Simulation summary

Within r2SCAN, U3Co2Si7 (Cmmm) is found to have a net spin moment of 0.00 μ_B/atom.
Within r2SCAN, tetragonal MnIn3 (P42/mnm) is found to have a net spin moment of 0.00 μ_B/atom.
hexagonal Al3BC3 (P63/mmc) was studied in r2SCAN, where its shear modulus equals 62 GPa and its Young's modulus (Y) equals 166 GPa. In the lab, Al3BC3 (phase not stated) shows a shear modulus of 64 GPa (ceramic) and a Young's modulus of 163 GPa (ceramic).
Within the RPA on the bulk modulus (on r2SCAN's orbitals), rhombohedral Tl2BiSbTe4 (R-3m) is found to have a B_RPA of 33.8 GPa.
FeTiTaO6 (P42nm) was studied in r2SCAN+U, where its shear modulus equals 109 GPa and its Young's modulus (Y) equals 281 GPa.
hexagonal Nb4AlC3 (P63/mmc) was studied in r2SCAN, where its B_0 equals 226 GPa.
Within r2SCAN, quasi-harmonic to first order, orthorhombic V5B6 (Cmmm) is found to have a mean linear thermal expansion coefficient at 300 K from r2SCAN of 5.3 ppm/°C, an average linear thermal expansion coefficient from 300 to 1000 K calculated with r2SCAN of 7.1 ppm/°C, a Grüneisen γ (300 K, r²SCAN) of 1.43 and a r2SCAN thermal pressure coefficient at 300 K of 4.45 MPa/K.
Within r2SCAN+rVV10, orthorhombic CaNi2Al (Pmma) is found to have a cell volume per atom of 16.5 Å³ per atom.
KCr3O8 (C2/m) was studied in HSE06, where its E (HSE06) equals 50 GPa, its elastic shear modulus μ at the HSE06 level equals 20 GPa and its modulus of volume elasticity equals 32 GPa.
Within r2SCAN, trigonal Ni10ZnP3 (P-3m1) is found to have a calculated energy gap of 0.00 eV.
Within PBEsol+DMFT at 600 K, tetragonal Ni2O(PO4) (I41/amd) is found to have a minimum of the magnetic-ion character at the VBM and at the CBM (DMFT, 0 if gapless or if the gap is set by a wide band) of 0.00 %.
rhombohedral Ni2FeSbO6 (R3) was studied in r2SCAN+U, where its formation energy equals -1.51 eV atom⁻¹.
orthorhombic NdFe6Ga6 (Immm) was studied in PBEsol+DMFT at 600 K with a fixed double counting (remark: 4f levels left out; 4f moments left out), where its minimum of the magnetic-ion character at the VBM and at the CBM (DMFT, 0 if gapless or if the gap is set by a wide band) equals 0.00 % and its mean persistent Fe moment (DMFT) equals 1.60 Bohr magnetons.
Within r2SCAN, Ni3Sn-type La3Al (P63/mmc) is found to have a strain at ultimate tensile strength (UTS) of 32 % and a σ_ideal (tension ∥ c) of 7.07 GPa.
trigonal Li2SnN2 (P-3m1) was studied in HSE06, where its calculated energy gap equals 3.18 eV.
tetragonal TmTiGe (P4/nmm) was studied in r2SCAN, where its theoretical density equals 7.90 g/cm^3, its formation energy with respect to competing phases equals -52 meV atom⁻¹ and its D(E_F) equals 0.39 per eV per atom.
NaLi2AsO4 (Pmn21) was studied in r2SCAN, where its calculated energy gap equals 4.94 eV.
monoclinic Mn5O8 (C2/m) was studied in r2SCAN+U+rVV10, where its cell volume per atom equals 10.4 Å³ per atom. In the lab, Mn5O8 (C2/m) shows a volume of 10.42 Å³/atom (diffraction).
hexagonal Zr5CuBi3 (P63/mcm) was studied in r2SCAN, where its shear modulus equals 62 GPa and its Young's modulus (Y) equals 158 GPa.
Within r2SCAN, Ba2Ta2O7 (Cmcm) is found to have a cell volume per atom of 14.8 Å³ per atom.
Within r2SCAN+U, monoclinic Ti2V2O7 (C2/m) is found to have a calculated energy gap of 1.49 eV.
Within r2SCAN, the (110) surface of KBaP (F-43m) is found to have a VBM depth below vacuum of 2.48 eV.
Within r2SCAN, monoclinic Mg2O(SO4) (C2/m) is found to have a cell volume per atom of 12.6 Å³ per atom.
monoclinic La2MgIr2 (C2/c) was studied in r2SCAN, where its theoretical density equals 9.75 g/cm^3, its formation energy with respect to competing phases equals 28 meV atom⁻¹, its cohesive energy per atom equals 5.44 eV atom⁻¹ and its D(E_F) equals 0.39 per eV per atom.